First-principles data

CrF<sub>6</sub>Hf in R-3 by HSE06 => total magnetic moment per atom 0.50 μB per atom
LiSmPd2P2 in P-3m1 by PBEsol => total magnetic moment per atom 0.92 μB per atom
BCoMgMn<sub>2</sub> in P4/mmm by PBEsol => total magnetic moment per atom 1.21 μB per atom
NbFeIrNi in Pmmm, spins parallel by r²SCAN => total magnetic moment per atom 0.45 μB per atom
Bi<sub>2</sub>Eu<sub>2</sub>OYb<sub>2</sub> in I4/mmm, +4.5% biaxial (001) strain at constant perpendicular cell length by PBEsol (remark: 4f moments left out) => total magnetic moment per atom 2.00 μB per atom
In<sub>2</sub>Pu in Cmmm, under biaxial strain of +2.25% in the (100) plane by TASK (remark: not the ground state) => total magnetic moment per atom 0.00 μB per atom
FeGeMn in P6<sub>3</sub>/mmc, at p = 6 GPa by LDA => total magnetic moment per atom 0.87 μB per atom
CoNi<sub>3</sub>Pd in Imm2, [001] axis strained uniaxially by +1.2% by PBEsol => total magnetic moment per atom 0.80 μB per atom
Al<sub>11</sub>Cr<sub>4</sub> in P-1, [100] axis strained uniaxially by +3.6% by TM => total magnetic moment per atom 0.33 μB per atom
NbNi4Co in F-43m by rev-vdW-DF2 => total magnetic moment per atom 0.30 μB per atom
F<sub>6</sub>MnTi in Fm-3m, under biaxial strain of -1% in the (111) plane by optB88-vdW => total magnetic moment per atom 0.62 μB per atom
1T-Se<sub>2</sub>V in P-3m1, at p = 0.5 GPa by optB88-vdW => total magnetic moment per atom 0.33 μB per atom
CuErGe in P6<sub>3</sub>/mmc by r²SCAN-L => total magnetic moment per atom 0.94 μB per atom
HfTaV2O6 in R3 by WC (remark: not the ground state) => total magnetic moment per atom 0.49 μB per atom
BaO<sub>6</sub>RhS in P312 by AM05 => total magnetic moment per atom 0.00 μB per atom
kagome FeGe by LAK => total magnetic moment per atom 1.18 μB per atom; vs experiment: FeGe (cubic B20, P213): saturation moment per atom 0.5 μB
hexagonal O<sub>8</sub>U<sub>3</sub> by BEEF-vdW => total magnetic moment per atom 0.18 μB per atom
OsCl2F6 in R-3 by r²SCAN+D3(BJ) => total magnetic moment per atom 0.22 μB per atom
Co<sub>2</sub>Fe<sub>5</sub>Ni in I4/mmm, under biaxial strain of +1% in the (001) plane by r²SCAN => total magnetic moment per atom 2.37 μB per atom
CoFe<sub>5</sub>Ni<sub>2</sub>Pd<sub>2</sub> in P4/mmm, +2% biaxial (001) strain at constant perpendicular cell length by r²SCAN => total magnetic moment per atom 1.97 μB per atom
orthorhombic MnCoSi in Pnma, +2% uniaxial strain along [010], other dimensions held by r²SCAN => total magnetic moment per atom 1.33 μB per atom
CoNiPd<sub>2</sub> in I4/mmm by LDA => total magnetic moment per atom 0.78 μB per atom
CoO<sub>6</sub>Pb<sub>2</sub>Te in R-3, [0001] axis strained uniaxially by +3.6% by PBEsol => total magnetic moment per atom 0.30 μB per atom
FeO<sub>4</sub>V in C2/m by HSE06 (remark: not the ground state) => total magnetic moment per atom 0.83 μB per atom